First-principles data

When AgNi2S4V in P-42m is calculated with HSE06, the total magnetic moment per atom is 0.25 Bohr magnetons per atom.

When MoCu in Pmma is calculated with r2SCAN, the formation enthalpy is 0.26 eV per atom.

When titanite-type CaGe2O5 in C2/c is calculated with PET-OMat-S+D3(BJ) (machine-learned potential), the V/N is 11.6 Å3/atom. Measurements on CaGe2O5 (P1) find a volume of 11.28 Å³/atom (diffraction).

We ran evGW@r²SCAN on Ga5N2P2As in Imm2 (+2% uniaxial strain along [010]) and found that its calculated bandgap is 1.58 eV.